magnesium indium oxide (MgIn2O4) (space group No. 74), point defect Cd_In (6-fold site), 1/8 substitution
functional: OFR2
calculated largest eigenvalue gap in the neighborhood of the Fermi level: 0.994 eV
calculated energy of the lowest unoccupied state relative to the highest occupied state: 0.000 eV

SiSn (space group No. 156)
functional: DFT (LDA)
calculated largest eigenvalue gap in the neighborhood of the Fermi level: 0.440 eV
calculated energy of the lowest unoccupied state relative to the highest occupied state: 0.440 eV

orthorhombic europium(II) iodide (space group No. 61), point defect Te_I (3-fold site), 1/16 substitution
functional: DFT-PBEsol
calculated largest eigenvalue gap in the neighborhood of the Fermi level: 1.313 eV
calculated energy of the lowest unoccupied state relative to the highest occupied state: 0.000 eV

KBC4N4 (space group I41/a), neutral K vacancy, 40-atom cell
functional: r2SCAN50
calculated largest eigenvalue gap in the neighborhood of the Fermi level: 7.438 eV
calculated energy of the lowest unoccupied state relative to the highest occupied state: 1.804 eV
total spin magnetic moment of the cell: 1 μ_B
maximum local spin moment: 0.161 μ_B

ZrMg2O4 (space group No. 12), point defect Vac_Zr^{0}, 42-atom host supercell
functional: HISS
calculated largest eigenvalue gap in the neighborhood of the Fermi level: 2.524 eV
calculated energy of the lowest unoccupied state relative to the highest occupied state: 1.285 eV
total spin magnetic moment of the cell: 4 μ_B
maximum local spin moment: 0.820 μ_B

Ga5Al2As2Sb5 (space group P1), Ge substituting for Sb (site 1 of 5), 1 in 10
functional: hybrid DFT (HSE06)
calculated largest eigenvalue gap in the neighborhood of the Fermi level: 0.703 eV
calculated energy of the lowest unoccupied state relative to the highest occupied state: 0.000 eV

scheelite-type lutetium orthovanadate (space group No. 88), point defect Ta_V, 1/4 substitution
functional: DFT (LDA)
calculated largest eigenvalue gap in the neighborhood of the Fermi level: 2.589 eV
calculated energy of the lowest unoccupied state relative to the highest occupied state: 2.589 eV
measured: undoped LuVO4 (I41/amd): band gap = 3.87 eV (luminescence excitation spectra)

ZnCdMg2Te4 (space group No. 121)
functional: revTPSS
calculated largest eigenvalue gap in the neighborhood of the Fermi level: 1.741 eV
calculated energy of the lowest unoccupied state relative to the highest occupied state: 1.741 eV

GeSi7 (space group C2/m), P substituting for Ge, 1 in 6
functional: hybrid DFT (HSE06)
remark: doubtful: the cells may differ in a second way, such as a distortion that only some of them made, so their differences needn't come from the stated change
calculated largest eigenvalue gap in the neighborhood of the Fermi level: 0.901 eV

TaLi7O6 (space group No. 146), point defect Ge_Ta, 1/4 substitution
functional: hybrid DFT (HSE06)
calculated largest eigenvalue gap in the neighborhood of the Fermi level: 5.128 eV
calculated energy of the lowest unoccupied state relative to the highest occupied state: 0.703 eV
total spin magnetic moment of the cell: 1 μ_B
maximum local spin moment: 0.197 μ_B

ZnHgBe2S4 (space group No. 8), point defect Vac_Hg^{0}, 32-atom host supercell
functional: hybrid DFT (HSE06)
calculated largest eigenvalue gap in the neighborhood of the Fermi level: 2.659 eV
calculated energy of the lowest unoccupied state relative to the highest occupied state: 0.000 eV

CdMgSSe (space group No. 156), point defect As_S (next to 3 Cd and 1 Mg), 1/8 substitution
functional: M11
calculated largest eigenvalue gap in the neighborhood of the Fermi level: 2.527 eV
calculated energy of the lowest unoccupied state relative to the highest occupied state: 0.000 eV
maximum local spin moment: 0.329 μ_B

LiScAs2O7 (space group C2), neutral O vacancy (site 2 of 4), 33-atom cell
functional: hybrid DFT (HSE06)
calculated largest eigenvalue gap in the neighborhood of the Fermi level: 5.080 eV
calculated energy of the lowest unoccupied state relative to the highest occupied state: 5.080 eV

InSb3S2Te4 (space group No. 1), point defect Vac_Te^{0} (next to 1 S, 3 Sb and 2 Te), 30-atom host supercell
functional: MVS
calculated largest eigenvalue gap in the neighborhood of the Fermi level: 0.565 eV
calculated energy of the lowest unoccupied state relative to the highest occupied state: 0.000 eV

chalcopyrite copper aluminum diselenide, point defect Nb_Cu, 1/10 substitution
functional: DFT-PBEsol
calculated largest eigenvalue gap in the neighborhood of the Fermi level: 0.530 eV
calculated energy of the lowest unoccupied state relative to the highest occupied state: 0.000 eV
measured: undoped CuAlSe2 (I-42d): band gap = 2.67 eV (295 K)

lead diselenide (PbSe2) (space group No. 140), point defect N_Se, 1/16 substitution
functional: hybrid DFT (HSE06)
calculated largest eigenvalue gap in the neighborhood of the Fermi level: 0.205 eV
calculated energy of the lowest unoccupied state relative to the highest occupied state: 0.000 eV